DFT results

When the (11-20) surface plane of Lu3Pd4 (R-3, no. 148) is calculated with r2SCAN+rVV10, the work function is 4.05 eV.
When Mg5PdCd4Si10P20 (I-4) is calculated with G0W0 with spin-orbit coupling, the computed band gap is 0.55 eV.
When MgBe3Te4 (Pmn21, no. 31) (carriers: holes) is calculated with HSE06 without spin-orbit coupling, at 300 K, the density-of-states mass of the holes in HSE06 without spin-orbit coupling is 0.76 mₑ.
We ran r²SCAN on the dilute limit of Fe doping in ordered W0.5Mo0.5 (Cmmm, no. 65) and found that its heat of solution of Fe is 0.68 eV, its heat of solution of Fe at saturation is 0.68 eV, its change of volume by one atom of Fe is -2.8 Å³ and its binding energy of Fe with a vacancy is 0.02 eV.
We ran r²SCAN on Hf3SbN2 (P63/mmc) and found that its bulk modulus is 191 GPa.
Experimentally, HfSb2 (Pnnm) has a volume of 24.00 Å³/atom (diffraction). We ran r²SCAN on HfSb2 (C2/m) and found that its volume is 24.6 Å³/atom.
Measurements on Lu2SiO5 (C2/c) find a density of 7.4 g/cm³. When X2-LSO (C2/c, no. 15) is calculated with r²SCAN, the density is 7.42 g/cm³, the energy above competing phases is -10 meV/atom and the cohesive energy is 7.06 eV/atom.
When Mo5OsSi12 (C2/m, no. 12) (compare: mixture) is calculated with RPBE against the same mixture relaxed again, the energy in RPBE above the mixture of its competing phases is 57 meV per atom.
We ran r²SCAN on NiCu4Sb2 (R-3m, no. 166) and found that its computed band gap is 0.00 eV.
When SiBAsO6 (P212121, no. 19) is calculated with r2SCAN+rVV10, the density-of-states mass of the electrons is 0.71 mₑ, the density-of-states mass of the holes is 11.18 mₑ, the electrons' least distance to the next band, among the states near their edge is 0.32 eV, the electron mass in the lightest direction is 0.69 mₑ, the electron mass in the heaviest direction is 0.78 mₑ and the distance from the electrons' edge to the other spin's is 0.00 eV.
We ran r2SCAN+rVV10 on the (10-14) surface plane of LiSr3AlSb2Se2 (R3m, no. 160) (remark: may be polar) and found that its surface energy is 0.70 J/m2.
We ran G₀W₀@r2SCAN on paradamite (Zn2(AsO4)(OH)) and found that its least direct gap by G0W0 from r2SCAN is 5.53 eV and its excess of the least direct gap over the band gap by G0W0 from r2SCAN is 0.10 eV.
We ran HSEsol on BeGaAlGeN4 (I-4) and found that its computed band gap is 4.45 eV.
We ran r²SCAN on the (01-12) surface of Al2(CN2)3 (R-3c) and found that its ionization potential is 6.83 eV.
When Zr29Si8C8N30 (P-3m1, no. 164) is calculated with r²SCAN, the bulk modulus is 250 GPa.
When Pd8CuSb2 (Immm, no. 71) is calculated with r²SCAN, the volume is 16.1 Å³/atom.
We ran r2SCAN+rVV10 on AgVMoS4 (Cmcm, no. 63) and found that its magnetic moment is 0.00 μB/atom.
We ran r²SCAN on the (331) surface plane of MgPd2Pb (Fm-3m, no. 225) and found that its surface energy is 0.90 J/m2.
We ran optB86b-vdW on Sb3SeBr7 (P3m1, no. 156) and found that its volume is 32.4 Å³/atom.
When the (100) surface plane of ordered K0.5Na0.5BiTiO4 (P21, no. 4) (against: CdTe) is calculated with r2SCAN+rVV10, the semilocal ionisation energy is 4.34 eV and the semilocal electron affinity is 1.44 eV.
We ran r²SCAN on the (001) surface plane of PtGa (Pnma, no. 62) and found that its work function is 4.35 eV.
We ran r²SCAN on Pd2Pt2Be3 (I4/mmm, no. 139) and found that its volume is 11.8 Å³/atom.
We ran r²SCAN on BiZr31O64 (I-4m2, no. 119) and found that its volume is 11.4 Å³/atom.
When a neutral Se vacancy in Ba2SrGe2Si2Se (Ima2) (Se-rich) is calculated with r2SCAN+rVV10, the formation energy is 4.61 eV.